According to PBEsol, the (110) surface plane of tetragonal Rh4Mo [I4/m, tetragonal] (8.5 Å thick layer) has a calculated bandgap energy of 0.00 eV. At the HSE06 level, the (10-10) surface plane of hexagonal Ga3Zn6Sr2 [P-62m, hexagonal] (6.7 Å thick layer) shows a calculated bandgap energy of 0.00 eV. According to r²SCAN+SOC, the (110) surface plane of tetragonal RuMo2V3 [P4/mmm, tetragonal] (8.5 Å thick layer) has a calculated bandgap energy of 0.00 eV. At the GW (G0W0 from r²SCAN) level, AlSb [F-43m] shows a calculated bandgap energy of 1.89 eV. As measured, it has a band gap of 1.6 eV. At the r2SCAN level, the (100) surface plane of orthorhombic SrSeO3 (strontium selenite) [Pnma, orthorhombic] (18.7 Å thick layer) shows a calculated bandgap energy of 4.22 eV. At the HSE06 level, orthorhombic Ca2SiTe3Se [Amm2, orthorhombic] shows a calculated bandgap energy of 0.00 eV. According to HISS, the (10-10) surface plane of trigonal ZnCd2Se3 [P31m, trigonal] (6.3 Å thick layer) has a calculated bandgap energy of 3.23 eV. Experimentally, bulk ZnCd2Se3 (alloy, P63mc) has a band gap of 1.99 eV (295 K, photoluminescence). According to HSE06, the (001) surface plane of monoclinic Mg5Ga2 (pentamagnesium digallide) [C2/c, monoclinic] (11.3 Å thick layer) has a calculated bandgap energy of 0.00 eV. At the HSE06 level, cementite (Fe3C) [Pnma] shows a calculated bandgap energy of 0.00 eV. In the lab, it shows a band gap of 0 eV (a metal, no gap). According to GW (G0W0 from r²SCAN), the (100) surface plane of orthorhombic Al2InAs3 [Pmn2_1, orthorhombic] (4.1 Å thick layer) has a calculated bandgap energy of 3.25 eV. At the HSE06 level, LaMnRuP2 [I-4m2] shows a calculated bandgap energy of 0.00 eV. At the r2SCAN level, the (100) surface plane of tetragonal Ga2ZnTi5 [I4/mmm, tetragonal] (4.0 Å thick layer) shows a calculated bandgap energy of 0.00 eV. At the HSE06 level, the (11-20) surface plane of rhombohedral NiCoMo2Si2 [R3m, rhombohedral] (3.9 Å thick layer) shows a calculated bandgap energy of 0.00 eV. According to r²SCAN+rVV10, orthorhombic NiIr2Ca2 [Immm, orthorhombic] has a calculated bandgap energy of 0.00 eV. At the r²SCAN+D3(BJ) level, the (110) surface plane of monoclinic BiO2 (bismuth tetroxide) [C2/c, monoclinic] (5.9 Å thick layer) shows a calculated bandgap energy of 0.00 eV. Measurements on bulk BiO2 (C2/c) find a band gap of 2.0 eV (powder). According to HSE06, the (111) surface of MoZn3 [Pm-3m] (4.4 Å film) has a calculated bandgap energy of 0.00 eV. According to SG4, the (001) surface plane of perovskite barium hafnium sulfide (6.9 Å thick layer) (remark: doubtful: the cells may differ in a second way, such as a distortion that only some of them made, so their differences needn't come from the stated change) has a calculated bandgap energy of 1.82 eV. According to WC, trigonal Ba2SH2 [P-3m1, trigonal] has a calculated bandgap energy of 2.00 eV. At the HISS level, the (100) surface plane of tetragonal Ga2AuPdCa [P4/nmm, tetragonal] (8.4 Å thick layer) shows a calculated bandgap energy of 0.00 eV. According to HSE06, tetragonal Y2LaO4I [P4/mmm, tetragonal] has a calculated bandgap energy of 3.41 eV. At the HSE06 level, rhombohedral In2Au4Sb [R-3m, rhombohedral] shows a calculated bandgap energy of 0.00 eV. At the HSE06 level, the (100) surface of Hf2MoZn2 [Cmmm] (3.6 Å film) shows a calculated bandgap energy of 0.00 eV. According to r²SCAN+SOC, the (010) surface of Y6GeTe3Se2 [C2/m] (6.2 Å film) has a calculated bandgap energy of 0.00 eV. At the r2SCAN level, the (11-20) surface plane of rhombohedral Ga4Ni2CoCa [R-3m, rhombohedral] (8.0 Å thick layer) shows a calculated bandgap energy of 0.00 eV.